When BaCl2 (Fm-3m) is measured, the volume is 32.95 Å³/atom (diffraction). When cubic BaCl2 (space group Fm-3m) is calculated with PET-MAD-S 1.6 (machine-learned potential), the volume is 33 Å³/atom.

Experiment gives ZnS (F-43m) a hole mass of 0.59 m_e (zincblende, 300 K), a shear modulus of 31.5 GPa (sphalerite, 298 K), a Young's modulus of 73.8 GPa (multispectral grade, hot isostatically pressed), a C11 of 108 GPa (cubic, single crystal, 298 K) and a C12 of 65 GPa (sphalerite, single crystal, 298 K). When sphalerite (zinc sulphide) is calculated with DFT-PBEsol, the hole mass (harmonic mean over directions) is 0.354 m_e, the shear modulus (Hill average) is 34.54 GPa, the Young's modulus (Hill average) is 90.58 GPa, the elastic constant C11 is 107.8 GPa and the elastic constant C12 is 66.08 GPa.